Ti (space group Fm-3m, No. 225), neutral titanium self-interstitial (Tiᵢ), 27-atom cell | r²SCAN | density of states N(E) averaged over approximately E_F ± 0.4 eV 1.442 states/eV per atom
TlCl (space group Fm-3m, No. 225), (001) face, 6.5 Å film | PBEsol | computed band gap E_g 3.3 eV; vs measured: bulk TlCl (Pm-3m): band gap 3.2 eV (single crystal, luminescence excitation spectra)
Al₉Nb₃Ti₄ (space group P4/mmm, No. 123), magnesium-on-titanium substitution (Mg_Ti) (site 3 of 3), 1 in 8 | PET-MAD-S 1.6 (machine-learned potential) | substitutional energy 1.2 eV
Al₅InN₆ (space group Cm, No. 8), neutral aluminum monovacancy (V_Al) (site 4 of 5), 36-atom cell, from the pure elements | r²SCAN | E_f 9.2 eV
HfN (space group F-43m), B substituting for N, 1 in 16 | PBEsol | cell length a 4.876 Å | average bond length at the dopant site (4 nearest neighbors) 2.225 Å | atomic volume change ΔΩ/Ω_0 0.901 %
Mn₂BaSb₂ (space group I4/mmm, No. 139) | PBEsol (remark: not the ground state) | cell length a 4.431 Å | c-axis lattice parameter 12.55 Å | density ρ 6.617 g/cm3 | average nearest-neighbor distance 2.824 Å | smallest interatomic separation 2.638 Å; vs measured: a = 4.397, c = 14.33 Å (tetragonal ThCr2Si2-type, single crystal, 300 K, single-crystal XRD)
Fe₄Si₃Ge (space group R3, No. 146), neutral iron antisite on the silicon site (Fe_Si), 32-atom cell, from the pure elements | PBEsol (remark: doubtful) | E_f 1.9 eV
AuSn2 (space group Fm-3m) | r2SCAN+rVV10 | density of states N(E) averaged over approximately E_F ± 0.4 eV 0.460 states/eV per atom
hexagonal close-packed Cd, (10-11) face, 7.1 Å film | PBE (remark: doubtful: the cells may differ in a second way, such as a distortion that only some of them made, so their differences needn't come from the stated change) | surface energy 0.4 J/m2; vs measured: Cd (phase not stated): mean surface energy 0.675 J/m² (563 to 573 K)
BaSrCuO2Br (space group R3m) | HSE06 | computed smallest direct gap 4.080 eV
GeTiO₃ (space group R-3, No. 148) | rSCAN | computed smallest direct gap 1.625 eV
SnCuAg₂ (space group Pmn2₁, No. 31), (100) face, 6.9 Å film | PBEsol | average nearest-neighbor distance 2.785 Å | height difference between the highest and lowest nuclei in the film 4.955 Å | smallest interatomic separation 2.727 Å
beta-GaS (space group P63/mmc) | PBE+D3(BJ) | electron effective mass m* 0.58 m_e
Bi₃Tl₂KS₆ (space group C2/m, No. 12) | PBE0 (remark: doubtful: it includes the strain energy of another functional's geometry) | TlBiS₂–KBiS₂ mixing energy (R-3m endmembers as reference) -2.632 meV per atom
SnGeSi2O8 (space group C2) | PBE | average distance d_avg from Sn to the 4 nearest atoms 1.952 Å
B₃AlP₂As₂ (space group Cm, No. 8) | PBEsol | computed band gap E_g 0.0 eV
wurtzite HgS, (11-20) face, 8.3 Å film | PBEsol | computed smallest direct gap 0.944 eV; vs measured: bulk HgS (P3121): band gap 2.1 eV (red form)
HfNi4As2 (space group P42/mnm) | PBE | enthalpy of formation -0.5 eV atom⁻¹
ZnCu₂ (space group I4/mmm, No. 139), (100) face, 5.3 Å film | WC | density of states N(E) averaged over approximately E_F ± 0.2 eV 0.324 states/eV per atom
GaZrHf (space group Ima2, No. 46) | r²SCAN | average distance d_avg from Hf to the 5 nearest atoms 2.875 Å
Li₃NaI₄ (space group Pm-3m, No. 221) | r²SCAN (remark: doubtful) | hole effective mass (harmonic mean over directions) 0.753 m_e
Hf2TiC3 (space group P-3m1) | PET-MAD-S 1.6 (machine-learned potential) | incompressibility 222 GPa
Si₂CGe (space group R3m, No. 160), (11-20) face, 5.0 Å film | PBEsol | surface energy 0.8 J/m2
Nb2V2CN3 (space group Imm2) | PBEsol | cell length a 2.867 Å | b lattice parameter 10.97 Å | c-axis lattice parameter 4.932 Å | density ρ 7.313 g/cm3 | average nearest-neighbor distance 2.102 Å | smallest interatomic separation 2.088 Å